* Ca4Sn2Se7S (Pm): SevenNet-0 (machine-learned potential) bulk modulus 34 GPa
* CsSrAs (P4/nmm): r2SCAN (remark: without LO-TO splitting) highest zone-center phonon 154 cm⁻¹
* Lu2O2Te (P-3m1), -0.5% (10-10) biaxial strain: HSE06 calculated band gap 1.04 eV
* Ga2AlN3 (I-4m2), -1.6% [110] uniaxial strain: LC-ωPBE calculated smallest direct gap 9.382 eV; vs lab value: Ga2AlN3 (alloy, P63mc): band gap = 4.09 eV (film, photoluminescence peak)
* Ag4O3 (I41/amd): PBEsol (remark: without LO-TO splitting) highest zone-center phonon 537 cm⁻¹
* methane (I-43m), pressurized to 2 GPa: vdW-DF-C09 (remark: without LO-TO splitting) highest zone-center phonon 3057 cm⁻¹
* potassium tellurate (I4/mmm): PBEsol volume 15.0 Å³ per atom; vs lab value: K2TeO4 (Pnma): volume = 18.52 Å³/atom (diffraction)
* CaAl2P2 (R-3m): RPA@r2SCAN formation energy -0.91 eV per atom
* ordered Ga0.5Al0.5N (P-4m2), -0.8% (001) biaxial strain: mBJ calculated smallest direct gap 3.850 eV
* γ-potassium nitrate: vdW-DF-cx formation energy -1.19 eV per atom; vs lab value: KNO3 (Pnma): formation enthalpy = -492.5 kJ/mol (298 K)
* Pb2HfSe4 (I4/mmm): r2SCAN lowest optical phonon at the zone centre (negative if imaginary) -79.70 cm⁻¹
* LuBiO3 (R-3): PBEsol static dielectric constant 28.3
* Cu2Sc2SO3 (Cm): r2SCAN density 4.548 g/cm³, mean distance to the nearest neighbour 1.963 Å, lattice constant a 11.41 Å, lattice constant b 3.337 Å, lattice constant c 5.707 Å, β of the conventional cell 92.86 °
* CdZn3S3Se (R3m): vdW-DF-cx volume 22.1 Å³ per atom
* ordered Bi2Se0.5Te2.5 (R-3m), +1.6% [1-100] uniaxial strain: rVV10 energy relative to the unstrained cell 1.277 meV/atom, uniaxial stress, positive in tension 0.740 GPa
* indium monotelluride (R3m), -4.5% (0001) biaxial strain, out-of-plane dimension fixed: r2SCAN+D3(BJ) mean distance to the nearest neighbour 2.775 Å, shortest distance from Te to its first shell of neighbours 2.797 Å, longest distance from Te to its first shell of neighbours 2.799 Å
* LuLaC2 (R-3m), constrained to the LuLaO2 lattice: PBEsol density of states within about 0.2 eV of the Fermi level 1.209 states/eV per atom, Drude plasma energy (mean over directions) 4.727 eV, Drude plasma energy (in the basal plane) 4.681 eV, Drude plasma energy (along c) 4.818 eV, resistivity times mean free path, ρλ (mean over directions) 8.112 10⁻¹⁶ Ω m², resistivity times mean free path, ρλ (in the basal plane) 8.616 10⁻¹⁶ Ω m²
* TaAuAl (P-62m): SevenNet-0 (machine-learned potential) volume 16.9 Å³ per atom
* HfIrAg2 (P4/mmm): r2SCAN density 14.17 g/cm³, mean distance to the nearest neighbour 2.707 Å, lattice constant a 3.828 Å, lattice constant c 4.690 Å, mean distance from the Ag site to its 12 nearest neighbours 2.920 Å
* Ag2HgSnSe3S (Cm): PET-OMAD-S+D3(BJ) (machine-learned potential) volume 25.3 Å³ per atom
* Na2BaSiS4 (I-42m): PET-OMAD-S+D3(BJ) (machine-learned potential) elastic constant C11 80.10 GPa, elastic constant C12 22.36 GPa, elastic constant C13 23.46 GPa, elastic constant C33 58.76 GPa, elastic constant C44 14.45 GPa
* Cs2CaCd2S4 (C2/m): PBEsol static dielectric constant 11.6
* Hf2S2SeTe (P3m1): rVV10 formation energy -1.35 eV per atom
* NiCoO2 (R-3m), +3.6% (0001) biaxial strain: r2SCAN (remark: without LO-TO splitting) highest zone-center phonon 742 cm⁻¹
* In4SbN3 (P-43m): PBEsol formation energy 0.31 eV per atom
* TlSbTeO6 (P312): MACE-MPA-0 (machine-learned potential) volume 17.3 Å³ per atom
* ordered BeS0.5Se0.5 (P-4m2), +1.6% [110] uniaxial strain: r2SCAN lattice constant a 3.572 Å, lattice constant c 4.996 Å, density 3.364 g/cm³, mean distance to the nearest neighbour 2.161 Å, shortest distance from Be to its first shell of neighbours 2.141 Å, longest distance from Be to its first shell of neighbours 2.218 Å
* W2Ru2CuAl3 (P4mm): PET-MAD-S 1.6 (machine-learned potential) lowest optical phonon at the zone centre (negative if imaginary) 103.2 cm⁻¹
* HgCd5S3Se3 (P3m1): PBEsol bulk modulus 56 GPa
* Mg2GaPN4 (Pmn2_1), -1.6% (001) biaxial strain: r2SCAN+D3(BJ) energy relative to the unstrained cell 6.756 meV/atom, mean in-plane stress, positive in tension -6.403 GPa
* ZrTeHI (R3m): LDA elastic constant C33 41.94 GPa, elastic constant C44 11.33 GPa, Poisson's ratio (Hill average) 0.235
* AlW4 (I4/m): MACE-MPA-0 (machine-learned potential) (remark: without LO-TO splitting) highest zone-center phonon 269 cm⁻¹